crystal	space group	case	method	remark	resistivity ρ at 300 K [uOhm cm]	measured
VTaNb	I4mm, tetragonal	-	r²SCAN	-	33.9	-
LaCoGe3	I4mm	-	r²SCAN	-	26.1	-
Hf4RhCd	P4/mmm, tetragonal	-	r²SCAN	-	31.9	-
Rh	P6_3/mmc, hexagonal	+2% biaxial strain in the (0001) plane	GGA-PBEsol	-	9.0	unstrained Rh (Fm-3m): resistivity 4.51 μΩ cm (annealed)
Sc2AsS	R-3m	-	GGA-PBEsol	-	18.4	-
WTaNb2C2	P3m1, trigonal	-	GGA-PBEsol	-	19.9	-
NbNiB	P-62m, hexagonal	-	GGA-PBEsol	doubtful	93.2	-
ordered Ba0.5Ca0.5	Fd-3m, cubic	-	r²SCAN	doubtful: two programs disagree under PBEsol	55.3	-
SrNiGeN	P4/nmm, tetragonal	-	r²SCAN	-	42.9	-
MoIr	Amm2, orthorhombic	-	GGA-PBEsol	-	30.4	-
RuB	P6_3/mmc, hexagonal	-	GGA-PBEsol	-	8.6	-
TiRh4	I4/m, tetragonal	-	GGA-PBEsol	-	24.7	-
Mo	Im-3m	-1% uniaxial strain along [110]	GGA-PBEsol	-	5.2	unstrained Mo (Im-3m): resistivity 5 μΩ cm
V3Mo2Rh	P4/mmm	-	GGA-PBEsol	-	31.5	-
beta-MoNi4	-	-	r²SCAN	-	33.6	resistivity 48 μΩ cm (298 K)
Nb3Pd	Cmmm, orthorhombic	-	r²SCAN	-	19.3	-